At the GGA-PBE level, ErNiSi in Pnma, No. 62 shows a lattice constant a of 6.788 Å, a unit cell dimension b of 4.136 Å and a cell length c of 7.110 Å. In experiments on it, b = 4.14, c = 7.16 Å (polycrystal, 295 K, powder X-ray diffraction, on the paper's own axes). According to rev-vdW-DF2, rhenium ditelluride in R3m, No. 160 has a lattice constant a of 3.699 Å, a cell length c of 19.75 Å, a theoretical density of 9.399 g/cc, an average nearest-neighbor distance ⟨d_NN⟩ of 2.702 Å and a minimum Re–neighbor distance d_min of 2.702 Å. In experiments on ReTe2 (orthorhombic, Pbca), the density is 9.712 g/cm³ (X-ray density). According to r²SCAN+rVV10, MgSnSeTe in P-6m2, No. 187 (at p = 0.5 GPa) has a lattice constant a of 4.460 Å, a cell length c of 16.16 Å, a theoretical density of 4.170 g/cc, an average nearest-neighbor distance ⟨d_NN⟩ of 2.711 Å, a minimum distance from Mg to its nearest neighbors of 2.661 Å and a maximum first-shell bond length around magnesium of 2.696 Å. According to PBE+U, Eu3Ag6Pb5 in Pmmn, No. 59 has a lattice constant a of 4.859 Å, a unit cell dimension b of 13.97 Å and a cell length c of 10.99 Å. At the r2SCAN meta-GGA level, MoTaSi2 in Pmm2, No. 25 (at p = 2.5 GPa) shows a lattice constant a of 4.545 Å, a unit cell dimension b of 7.585 Å, a cell length c of 6.819 Å, a theoretical density of 9.411 g/cc and an average nearest-neighbor distance ⟨d_NN⟩ of 2.519 Å. At the GGA-PBEsol level, vanadium(IV) oxide(R) shows a lattice constant a of 4.540 Å, a cell length c of 2.807 Å, a theoretical density of 4.763 g/cc and an average nearest-neighbor distance ⟨d_NN⟩ of 1.907 Å. Experimentally, VO2 (P42/mnm) has a = 4.53, c = 2.869 Å (rutile, high-temperature tetragonal phase) and a density of 4.65 g/cm³ (tetragonal, theoretical density). At the GGA-PBEsol level, AlSc4N5 in I4/m, No. 87 (-0.75% uniaxial strain parallel to [001]) shows a lattice constant a of 6.959 Å, a cell length c of 4.396 Å, a theoretical density of 4.320 g/cc, an average nearest-neighbor distance ⟨d_NN⟩ of 2.159 Å, a minimum distance from Sc to its nearest neighbors of 2.185 Å and a maximum first-shell bond length around scandium of 2.267 Å. According to r2SCAN meta-GGA, a sheet of SnPtS4 has a lattice constant a of 3.607 Å, a unit cell dimension b of 6.229 Å, an average nearest-neighbor distance ⟨d_NN⟩ of 2.426 Å, a vertical distance between the top and bottom atoms of 2.798 Å, a minimum distance from Pt to its nearest neighbors of 2.398 Å and a maximum first-shell bond length around platinum of 2.403 Å. At the GGA-PBEsol level, CrNiSb in P-62m, No. 189 shows a lattice constant a of 6.445 Å, a cell length c of 3.876 Å, a theoretical density of 8.305 g/cc, an average nearest-neighbor distance ⟨d_NN⟩ of 2.551 Å, a minimum distance from Sb to its nearest neighbors of 2.473 Å and a maximum first-shell bond length around antimony of 2.738 Å. According to r2SCAN meta-GGA, yttrium orthoniobate in P2_1/c, No. 14 (+2.4% biaxial strain parallel to (001)) has a lattice constant a of 5.976 Å, a unit cell dimension b of 5.089 Å, a cell length c of 5.705 Å, a theoretical density of 5.042 g/cc, an average nearest-neighbor distance ⟨d_NN⟩ of 2.018 Å and a minimum distance from Y to its nearest neighbors of 2.230 Å. In the lab, unstrained YNbO4 (β-fergusonite, C2/c) shows a density of 5.57 g/cm³ (calculated from cell). According to DFT-LDA, CsSnI2Br in P4/mmm, No. 123 (+2.4% biaxial strain parallel to (001)) has a lattice constant a of 6.218 Å, a cell length c of 5.613 Å, a theoretical density of 4.479 g/cc, an average nearest-neighbor distance ⟨d_NN⟩ of 3.204 Å, a minimum distance from Br to its nearest neighbors of 2.806 Å and a maximum first-shell bond length around bromine of 2.806 Å. According to r2SCAN meta-GGA, W3MoSi8 in Cmmm, No. 65 has a lattice constant a of 4.540 Å, a unit cell dimension b of 7.808 Å, a cell length c of 9.085 Å, a theoretical density of 8.994 g/cc, an average nearest-neighbor distance ⟨d_NN⟩ of 2.588 Å and a minimum distance from W to its nearest neighbors of 2.608 Å. According to GGA-PBE, C3Sn3N8 in P-6, No. 174 (at p = 10 GPa) has a lattice constant a of 7.474 Å, a cell length c of 2.902 Å, a theoretical density of 5.964 g/cc and an average nearest-neighbor distance ⟨d_NN⟩ of 1.630 Å. At the GGA-PBEsol level, Ge7Si in P3m1, No. 156 shows a lattice constant a of 3.988 Å, a cell length c of 26.17 Å, a theoretical density of 4.942 g/cc and an average nearest-neighbor distance ⟨d_NN⟩ of 2.437 Å. According to GGA-PBEsol, β-MoSi2 in P6222 has a lattice constant a of 4.580 Å, a cell length c of 6.574 Å, a theoretical density of 6.346 g/cc, an average nearest-neighbor distance ⟨d_NN⟩ of 2.554 Å, a minimum distance from Si to its nearest neighbors of 2.549 Å and a maximum first-shell bond length around silicon of 2.664 Å. Measurements on it find a = 4.642 Å (CrSi2 type (C40), high-temperature) and a density of 6.29 g/cm³ (C40, hexagonal, X-ray). At the GGA-PBE level, tungstic oxide in Cmcm, No. 63 shows a lattice constant a of 5.512 Å, a unit cell dimension b of 5.538 Å, a cell length c of 7.537 Å, a theoretical density of 6.693 g/cc and a maximum first-shell bond length around oxygen of 1.911 Å. In the lab, WO3 (P21/c) shows a density of 7.16 g/cm³ (specific gravity). According to GGA-PBEsol, HfNiGe2 in Pmn2_1, No. 31 has a lattice constant a of 3.877 Å, a unit cell dimension b of 5.974 Å, a cell length c of 5.401 Å, a theoretical density of 10.15 g/cc, an average nearest-neighbor distance ⟨d_NN⟩ of 2.465 Å and a minimum distance from Hf to its nearest neighbors of 2.679 Å. At the GGA-PBEsol level, Al2Si2O7 in Fd-3m, No. 227 (at p = 6 GPa) shows a lattice constant a of 8.953 Å, a theoretical density of 4.112 g/cc, an average nearest-neighbor distance ⟨d_NN⟩ of 1.793 Å and a mean distance between the aluminum site and the 2 closest atoms of 1.938 Å. As measured, Al2Si2O7 (metakaolinite) at ambient pressure has a density of 2.6 g/cm³ (298 K). At the GGA-PBE level, C15 TaV2 in Fd-3m, No. 227 shows a lattice constant a of 7.132 Å, a theoretical density of 10.36 g/cc, an average nearest-neighbor distance ⟨d_NN⟩ of 2.667 Å, a minimum distance from Ta to its nearest neighbors of 2.957 Å and a maximum first-shell bond length around tantalum of 3.088 Å. In experiments on it, a = 7.16 Å (diffraction). At the GGA-PBE level, FePt2Ni9 in P4/mmm (+2% uniaxial strain along [001]) shows a lattice constant a of 3.596 Å, a cell length c of 11.05 Å, a theoretical density of 11.32 g/cc, an average nearest-neighbor distance ⟨d_NN⟩ of 2.525 Å, a minimum distance from Ni to its nearest neighbors of 2.506 Å and a maximum first-shell bond length around nickel of 2.635 Å. According to GGA-PBEsol, Pt3Zn3Sb2 in Pmm2 has a lattice constant a of 4.842 Å, a unit cell dimension b of 6.166 Å, a cell length c of 4.539 Å, a theoretical density of 12.56 g/cc, an average nearest-neighbor distance ⟨d_NN⟩ of 2.627 Å and a minimum distance from Zn to its nearest neighbors of 2.568 Å. According to GGA-PBEsol, In2Al2PBi3 in Pmm2, No. 25 (+2.4% biaxial strain parallel to (010)) has a lattice constant a of 4.579 Å, a unit cell dimension b of 8.753 Å, a cell length c of 6.439 Å, a theoretical density of 6.058 g/cc, an average nearest-neighbor distance ⟨d_NN⟩ of 2.643 Å and a minimum distance from Bi to its nearest neighbors of 2.775 Å. According to r2SCAN meta-GGA, Ge4SSe7 in C2, No. 5 has a lattice constant a of 11.10 Å, a unit cell dimension b of 5.955 Å, a cell length c of 11.21 Å, a theoretical density of 4.370 g/cc, an average nearest-neighbor distance ⟨d_NN⟩ of 2.337 Å and a lattice angle β of the conventional cell of 116.1 °. According to GGA-PBEsol, hafnium titanate in I-4m2, No. 119 (at p = 5 GPa) has a lattice constant a of 3.862 Å, a cell length c of 9.875 Å, a theoretical density of 6.548 g/cc and an average nearest-neighbor distance ⟨d_NN⟩ of 1.962 Å. Experimentally, HfTiO4 (Pbcn) at ambient pressure has a density of 7.21 g/cm³. According to GGA-PBEsol, InAl4N5 in R-3m (-2.25% biaxial strain in the (0001) plane) has a lattice constant a of 2.880 Å, a cell length c of 36.67 Å, a theoretical density of 5.540 g/cc, an average nearest-neighbor distance ⟨d_NN⟩ of 2.039 Å, a minimum distance from In to its nearest neighbors of 2.236 Å and a maximum first-shell bond length around indium of 2.236 Å. According to r2SCAN meta-GGA, AuCuIn2Sn4 in P-3m1, No. 164 has a lattice constant a of 4.441 Å, a cell length c of 11.71 Å, a theoretical density of 8.010 g/cc, an average nearest-neighbor distance ⟨d_NN⟩ of 2.797 Å, a minimum distance from Au to its nearest neighbors of 2.825 Å and a maximum first-shell bond length around gold of 3.032 Å. At the GGA-PBE level, MoPt2 in Immm, No. 71 (-1.2% biaxial strain parallel to (001)) shows a lattice constant a of 2.746 Å, a unit cell dimension b of 3.925 Å, a cell length c of 8.429 Å, a theoretical density of 17.77 g/cc, an average nearest-neighbor distance ⟨d_NN⟩ of 2.745 Å and a minimum distance from Pt to its nearest neighbors of 2.744 Å. Measurements on MoPt2 (Immm) find a = 2.765, b = 3.938, c = 8.296 Å (diffraction, on the paper's own axes). According to GGA-PBEsol, CoNiB in Ima2, No. 46 has a lattice constant a of 4.159 Å, a unit cell dimension b of 4.917 Å, a cell length c of 4.922 Å, a theoretical density of 8.477 g/cc and an average nearest-neighbor distance ⟨d_NN⟩ of 2.092 Å. At the GGA-PBE level, ZnCd3O4 in P-43m, No. 215 shows a lattice constant a of 4.994 Å, a theoretical density of 6.221 g/cc, an average nearest-neighbor distance ⟨d_NN⟩ of 2.089 Å, a minimum distance from O to its nearest neighbors of 2.012 Å and a maximum first-shell bond length around oxygen of 2.217 Å. According to r2SCAN meta-GGA, Hg2Zn2S3Se in P3m1, No. 156 has a lattice constant a of 4.034 Å, a cell length c of 13.37 Å, a theoretical density of 6.231 g/cc and an average nearest-neighbor distance ⟨d_NN⟩ of 2.441 Å. According to GGA-PBEsol, Al3PAs2 in P3m1 (-2.4% biaxial strain in the (0001) plane) has a lattice constant a of 3.872 Å, a cell length c of 9.849 Å, a theoretical density of 3.400 g/cc, an average nearest-neighbor distance ⟨d_NN⟩ of 2.388 Å, a minimum distance from As to its nearest neighbors of 2.409 Å and a maximum first-shell bond length around arsenic of 2.452 Å. At the GGA-PBEsol level, AlGaP2 in P-4m2, No. 115 shows a lattice constant a of 3.856 Å, a cell length c of 5.448 Å, a theoretical density of 3.251 g/cc and an average nearest-neighbor distance ⟨d_NN⟩ of 2.361 Å.